DFT results

Formula; Space group; System; Theory; Remark; Result; experiment
InGa2BSb3P; Cm; -; PET-OMAD-S (machine-learned potential); -; E_form 0.09 eV/atom; -
Hf2SnS2Se4; P3m1, No. 156; +3% biaxial strain in the (0001) plane, other dimensions held; rVV10; without LO-TO splitting; top zone-centre optical mode 287 cm⁻¹; -
CuGa2AsS2; I-4m2, No. 119; -; PBEsol; -; E_form -0.48 eV/atom; -
Al2BiSbO8; Immm, No. 71; -; PBEsol; without LO-TO splitting; top zone-centre optical mode 741 cm⁻¹; -
Hg5S2Te3; I-4m2, No. 119; -; LDA; -; E_form -0.16 eV/atom; -
Ba4N2HBr; R-3m, No. 166; +1.5% biaxial strain in the (0001) plane, other dimensions held; LDA; -; calculated smallest valence-to-conduction band gap at the same k-point 1.108 eV; -
ScIn2AlN4; P2/m; -; AM05; -; hole effective mass (harmonic mean over directions) 0.450 m0; -
LiBa4CuC2O10; I-42m; -; PET-OMAD-S+D3(BJ) (machine-learned potential); -; cell volume per atom 13.4 Å³/atom; -
RhCu2Al; I4/mmm, No. 139; -; HSE06; -; calculated energy band gap 0.00 eV; -
MgZn2O3; Immm; -; r²SCAN; -; calculated smallest valence-to-conduction band gap at the same k-point 3.065 eV; MgZn2O3 (alloy, P63mc): band gap 3.99 eV (film, optical transmission)
LaTe2; Pmmn, No. 59; -; r²SCAN; -; cell volume per atom 32.3 Å³/atom; LaTe2 (P4/nmm): volume 31.74 Å³/atom (diffraction)
Ca4Cl3FAt4; I-42m, No. 121; -; rVV10; -; "hole effective mass (harmonic mean over directions) 1.863 m0; frequency of the highest optical mode at Γ in the computed cell 282.2 cm⁻¹"; -